First-principles data

compound; space group; method; remark; result; measured
BiCuF6; R-3; r²SCAN; -; volume 14.3 Å³ per atom; -
BKS6Si2; C2; r²SCAN; -; volume 23.6 Å³ per atom; -
LiMnPO4·3H2O; P3; r2SCAN+U+rVV10; the magnetic order is undecided; "largest atomic moment 4.28 μB; magnetisation 0.00 T; lead of parallel spins over the best other order 0.0 meV per magnetic atom"; -
I8Li6Pd; Fm-3m; r²SCAN; -; volume 28.6 Å³ per atom; -
Br9Cs3W2; R3m; r2SCAN+rVV10; -; "largest atomic moment 1.28 μB; magnetisation 0.10 T"; -
cubic Br6Cs2Sn; -; vdW-DF3-opt2; -; "density 4.61 g/cm³; energy above competing phases -82 meV/atom"; -
Mn3O10P2; P-1; r²SCAN; the magnetic order is undecided; magnetic moment 0.20 μB per atom; -
Cd3S4Zn; P-43m; an optimally tuned hybrid (PBE-based); -; "tuned share of exact exchange at short range 29.8 %; spread of the Wannier function that it's tuned on 2.79 Å²"; -
2D layered Cs3I9Sb2; -; GGA-PBE; -; "density 4.27 g/cm³; energy above competing phases 6 meV/atom; cohesive energy 2.30 eV/atom"; -
ClPt4Sb3Te; Pm; r²SCAN; -; calculated band gap 0.00 eV; -
BeSe2Zn; I-42d; r2SCANh; -; calculated band gap 3.71 eV; -
AsCeMnO; P4/nmm; r²SCAN; -; "largest atomic moment 3.86 μB; magnetisation 0.00 T"; ordered moment = 3.32 μB (for Mn, 2 K, neutron powder diffraction)
ullmannite-type BiIrS; -; r2SCAN+rVV10; -; "density 12.31 g/cm³; energy above competing phases -44 meV/atom; cohesive energy 4.77 eV/atom"; density = 12.41 g/cm³ (pyrite type, 298 K, ordered, X-ray density)
AgBiK2; Cmcm; r²SCAN; -; volume 35.8 Å³ per atom; AgBiK2 (C2221): volume = 35.01 Å³/atom (diffraction)
Ba9Mn2O9; I4/mmm; r²SCAN; -; states at Fermi level 0.145 per eV per atom; -
AgNb2Te4; Pm; r2SCAN+rVV10; -; magnetic moment 0.00 μB per atom; -
K2Sb2SnTe6; P-31m; r²SCAN; -; volume 37.6 Å³ per atom; -
Al2InPt2; P6_3/mmc; r²SCAN; -; formation energy -0.84 eV per atom; -
2H-LiNbS2; P6_3/mmc; r²SCAN; -; "shear modulus 62 GPa; Young's modulus 149 GPa"; -
Cl2Ni2O5Sr3; I4/mmm; r²SCAN; -; "density 4.90 g/cm³; energy above competing phases 40 meV/atom; cohesive energy 4.82 eV/atom; states at Fermi level 0.16 per eV per atom"; -
CoLiNaS2; P3m1; r2SCAN+rVV10; -; formation energy -1.04 eV per atom; -
Cl9Rb3W2; P6_3/mmc; HSEsol; -; magnetic moment 0.00 μB per atom; -
MnP4; C2/c; r²SCAN; the magnetic order is undecided; magnetic moment 0.00 μB per atom; -
KSrSb; P4/nmm; optB86b-vdW; -; magnetic moment 0.00 μB per atom; -